hexagonal SnFe3, uniaxial strain ε = +0.5% along [1-100] | HSE12 | net magnetic moment 2.24 μB per atom [expt.: SnFe3 (P63/mmc): net moment 1.7 μB/atom (at 2 K, by SQUID magnetometry, on a single crystal)]
VMnF6 in R-3, rhombohedral | hybrid DFT (HSE06) (remark: doubtful: it relaxed to a cell whose proportions differ from the given one's by over 8%) | net magnetic moment 0.75 μB per atom
Ba2LuFeO6 in Fm-3m | LDA (VWN)+U (remark: not the ground state) | net magnetic moment 0.30 μB per atom
Co2Si in Fm-3m, -2% biaxial strain in the (001) plane | r²SCAN+SOC | net magnetic moment 0.30 μB per atom
GaPtFeMn in F-43m, cubic | PBEsol+SOC | net magnetic moment 1.03 μB per atom
Pt2VS6 in C2/m, monoclinic, using the SnPt2S6 cell parameters | HSE06+D3(BJ) | net magnetic moment 0.12 μB per atom
Mg2Sc2MoWO8 in C2/m, -0.75% uniaxial strain along [010] | hybrid DFT (HSE06) (remark: not the ground state) | net magnetic moment 0.00 μB per atom
Cu3Au-type Pt3Cr | DFT (r2SCAN) | net magnetic moment 0.73 μB per atom [expt.: saturation moment per atom 0.545 μB (Cu3Au type, 0 K, ordered state)]
CuNi in I4_1/amd, tetragonal, using the AuCu cell parameters | BLYP | net magnetic moment 0.25 μB per atom
RhMn2B2 in Cmmm, orthorhombic | LAK | net magnetic moment 1.38 μB per atom
Fe2Sr2OS2Cl2 in I4/mmm, tetragonal, uniaxial strain ε = -1% along [001] | DFT (r2SCAN) | net magnetic moment 0.89 μB per atom
SnMnNa2Cl6 in R3, rhombohedral | rSCAN | net magnetic moment 0.50 μB per atom
Ni2AgAu3 in P4/mmm, tetragonal | HLE17 | net magnetic moment 0.00 μB per atom
TiCrSiC3 in P3m1, trigonal, using the WTiSiC3 cell parameters | DFT-PBEsol | net magnetic moment 0.30 μB per atom
WV6O12 in R-3, rhombohedral, using the In6WO12 cell parameters | hybrid DFT (HSE06) | net magnetic moment 0.63 μB per atom
ScErO2 in R-3m, rhombohedral | WC | net magnetic moment 0.67 μB per atom
FeB in Cmcm, +2.25% shear strain between [100] and [001] | DFT (LDA) | net magnetic moment 0.68 μB per atom [expt.: unstrained FeB (Pnma): saturation moment per atom 0.56 μB (extrapolated to 0 K)]
MnPt2Ga in Fm-3m | DFT (r2SCAN) | net magnetic moment 1.11 μB per atom
BiVTe in Pmn2_1, orthorhombic | BEEF-vdW (remark: not the ground state) | net magnetic moment 0.69 μB per atom
VAlNaO4 in I-4, tetragonal | r²SCAN+rVV10 | net magnetic moment 0.14 μB per atom
FeInF6 in P-1, triclinic, uniaxial strain ε = -0.5% along [11-20] | DFT-PBEsol | net magnetic moment 0.00 μB per atom
WVO5 in Amm2, orthorhombic, using the RuWO5 cell parameters | hybrid DFT (HSE06) | net magnetic moment 0.14 μB per atom
CoFeNb10 in I4/mmm, tetragonal | PBEsol+SOC | net magnetic moment 0.08 μB per atom
Heusler Cu2MnSb | LDA (VWN) | net magnetic moment 0.95 μB per atom
Cu2Ni4FeMnN2 in I4/mmm, tetragonal | r²SCAN+rVV10 (remark: not the ground state) | net magnetic moment 0.72 μB per atom
MoSnGe2 in Pmc2_1, orthorhombic, using the SnPbGe2 cell parameters | hybrid DFT (HSE06) | net magnetic moment 0.50 μB per atom
AlCoRuMn in F-43m, cubic | hybrid DFT (HSE06) | net magnetic moment 1.43 μB per atom
FeAl (iron monoaluminide) in Imma, orthorhombic | DFT-PBEsol | net magnetic moment 0.82 μB per atom
FeGa2Zr6N3 in C2/m, monoclinic | hybrid DFT (HSE06) | net magnetic moment 0.15 μB per atom
Co3CuN in Pm-3m | DFT (LDA) | net magnetic moment 0.74 μB per atom
Mn2OSe in Fdd2, orthorhombic | r²SCAN+rVV10 | net magnetic moment 0.00 μB per atom
MnBaK2Br6 in P-3m1, trigonal | B1WC | net magnetic moment 0.50 μB per atom